Calculations on n = 2 Ruddlesden–Popper Sr₃Ti₂O₇ with DFT-HSE06 yield a calculated least direct gap of 3.73 eV and a calculated band gap with spin-orbit coupling of 3.43 eV. Measurements on it find a band gap of 3.2 eV (layered perovskite).
With DFT-HSE06, we obtain for Nd2MoTe4O14 (space group P-1) (remark: 4f levels left out) a calculated least direct gap of 4.69 eV, a calculated band gap with spin-orbit coupling of 4.40 eV and a calculated least direct gap with spin-orbit coupling of 4.67 eV.
Calculations on Na₂DyBiSe₄ (space group P2/m) with DFT-HSE06 (remark: 4f levels left out) yield a calculated least direct gap of 2.47 eV.
With DFT-HSE06, we obtain for BaCu₂F₈ (space group C2) a calculated least direct gap of 3.55 eV and a calculated band gap with spin-orbit coupling of 3.41 eV.
With DFT-HSE06, we obtain for AgGa₄Se₇ (space group Pmn2₁) a calculated least direct gap of 0.82 eV.
With DFT-HSE06, we obtain for Ac₂SiCl₂ (space group P-3m1) a calculated least direct gap of 1.07 eV, a calculated band gap with spin-orbit coupling of 0.98 eV and a calculated least direct gap with spin-orbit coupling of 0.98 eV.
With DFT-HSE06, we obtain for Mn2VCl6 (space group C2/m) a calculated least direct gap of 3.62 eV.
With DFT-HSE06, we obtain for SrLa₂TiN₄ (space group Cmcm) a calculated least direct gap of 2.12 eV and a calculated band gap with spin-orbit coupling of 1.95 eV.
With DFT-HSE06, we obtain for Ra₂SrSe₃ (space group P-3m1) a calculated least direct gap of 3.22 eV, a calculated band gap with spin-orbit coupling of 2.80 eV and a calculated least direct gap with spin-orbit coupling of 2.99 eV.
Calculations on calcium ferrite-type magnesium aluminate with DFT-HSE06 yield a calculated least direct gap of 7.14 eV and a calculated band gap with spin-orbit coupling of 7.14 eV.
Calculations on CeTiO₄ (space group P2/c) with DFT-r2SCAN yield a calculated least direct gap of 2.05 eV.
Calculations on Ba₃Mn₂NbO₉ (space group C2/m) with r2SCAN+U yield a calculated least direct gap of 0.95 eV.
Calculations on C₂H₆N₂S (space group P-1) with DFT-HSE06 yield a calculated least direct gap of 5.00 eV and a calculated band gap with spin-orbit coupling of 4.95 eV.
With r2SCAN+rVV10, we obtain for C₉H₁₃Cl₂CoNS₂ (space group P-1) a calculated least direct gap of 1.53 eV.
Calculations on CaAgPuCl₆ (space group P-31c) with DFT-HSE06 yield a calculated least direct gap of 3.53 eV.
With r2SCAN+rVV10, we obtain for La₃N₂I₃ (space group Cmcm) a calculated least direct gap of 1.60 eV and a calculated band gap with spin-orbit coupling of 1.44 eV.
Calculations on C30H30O6S2 (space group C2) with DFT-HSE06 yield a calculated least direct gap of 4.50 eV and a calculated band gap with spin-orbit coupling of 4.45 eV.
Calculations on K2ReH9 (space group P-62m) with DFT-HSE06 yield a calculated least direct gap of 6.52 eV, a calculated band gap with spin-orbit coupling of 6.33 eV and a calculated least direct gap with spin-orbit coupling of 6.41 eV.
With DFT-HSE06, we obtain for MoO₃ (molybdenum(VI) oxide) (space group Pc) a calculated least direct gap of 2.28 eV and a calculated band gap with spin-orbit coupling of 2.28 eV. As measured, MoO3 (Pnma) has an optical gap of 3.1 eV (commercial sample, approximate, optical absorption edge). As measured, MoO3 (orthorhombic alpha-MoO3, Pnma) has a smallest direct gap of 3.2 eV (nanostructure, diffuse reflectance spectroscopy).
With DFT-HSE06, we obtain for Bi₁₁O₁₆(PO₄) (space group P1) a calculated least direct gap of 2.32 eV, a calculated band gap with spin-orbit coupling of 2.22 eV and a calculated least direct gap with spin-orbit coupling of 2.30 eV.
With DFT-HSE06, we obtain for Tl₂SrSe₂ (space group R-3m) a calculated least direct gap of 1.84 eV, a calculated band gap with spin-orbit coupling of 1.60 eV and a calculated least direct gap with spin-orbit coupling of 1.60 eV.
Calculations on beta-Ca₂(SO₄)₂·H₂O with DFT-r2SCAN yield a calculated least direct gap of 6.45 eV.
Calculations on LiMn(CO₃)(SO₄) (space group P2₁) with DFT-HSE06 yield a calculated least direct gap of 3.43 eV.
Calculations on CsAtF2 (space group R-3m) with DFT-HSE06 yield a calculated least direct gap of 3.27 eV, a calculated band gap with spin-orbit coupling of 2.62 eV and a calculated least direct gap with spin-orbit coupling of 2.64 eV.